Computed values

- MgZnO2 (No. 59): HSE06@PBE calculated energy gap 4.28 eV [lab value: Mg0.5Zn0.5O (alloy): band gap = 4.5 eV (film)]
- BaCaZr2O6 (No. 123), on the lattice of BaSrZr2O6: HSE06@PBE calculated energy gap 5.10 eV
- Hf2ZrO6 (No. 164): optB88-vdW calculated energy gap 3.53 eV
- tantalum mononitride (No. 194): PET-MAD-S 1.6 (machine-learned potential) V/N 10.6 Å³ per atom [lab value: volume = 9.89 Å³/atom (diffraction)]
- quartz (silicon dioxide) (No. 152), -3% biaxial strain in the (0001) plane: PBEsol lattice parameter a 4.810 angstrom, unit cell dimension c 5.486 angstrom, theoretical density 2.724 g/cm3, average nearest-neighbor distance ⟨dNN⟩ 1.619 angstrom, shortest O–X distance (X in the first shell) 1.619 angstrom, maximum first-shell bond length around oxygen 1.625 angstrom [lab value: unstrained SiO2 (low quartz (α-quartz), P3121): a = 4.913 Å; unstrained SiO2 (quartz, P3121): density = 2.7 g/cm³ (specific gravity)]
- Ga5AlP6 (No. 156), +0.5% uniaxial strain along [1-100]: PBE average transverse strain -0.108 %
- CdZnSeTe (No. 160): LDA formation enthalpy -0.34 eV per atom
- VW2NbS8 (No. 25): r2SCAN+rVV10 calculated energy gap 0.00 eV
- PbCaO2 (No. 51): revPBE calculated smallest direct gap 1.074 eV
- α-cesium tin triiodide (No. 221), -1.6% uniaxial strain along [001]: PBE ΔE vs. the undeformed cell 1.511 meV atom⁻¹, σ (uniaxial, tension positive) -0.612 GPa
- Mn2CoNi (No. 10), +2.4% biaxial strain in the (001) plane: r²SCAN average DOS within approximately ±0.2 eV of the Fermi level 1.661 states/eV per atom, average vF 2.491 10⁵ m/s
- InBP2 (No. 115): r²SCAN (remark: doubtful: it includes the strain energy of another functional's geometry) formation enthalpy -0.03 eV per atom
- CoTa2 (No. 225): RPBE average DOS within approximately ±0.2 eV of the Fermi level 1.120 states/eV per atom, average vF 3.340 10⁵ m/s, spin polarization ratio near the Fermi energy 22.25 %, maximum local spin moment 0.593 Bohr magnetons
- ZnAuAlO4 (No. 160): PBEsol V/N 11.3 Å³ per atom
- Pd2RuNiGe2 (No. 187): PBEsol average DOS within approximately ±0.2 eV of the Fermi level 0.558 states/eV per atom
- Si7C (No. 156), -1.6% uniaxial strain along [11-20]: GFN1-xTB (tight binding) (remark: doubtful: this method may have relaxed the cell to another structure than the given one) V/N 19.9 Å³ per atom